Simulation summary

At the HSE12s level, PdGe in P213 (at 15 gigapascals) (remark: without LO-TO splitting) shows an ω_max(Γ) of 223 cm⁻¹.

According to r²SCAN, Ag2CdTiS2Te2 in Fmm2 has a computed band gap of 0.2 eV.

According to BEEF-vdW, Ti2ReB2 in P4/mbm has an average volume per atom of 11 A^3/atom. In the lab, it shows a volume of 11.09 Å³/atom (diffraction).

According to PET-OMat-S (machine-learned potential), Ca4SeTe3 in Cmmm has an average volume per atom of 31 A^3/atom.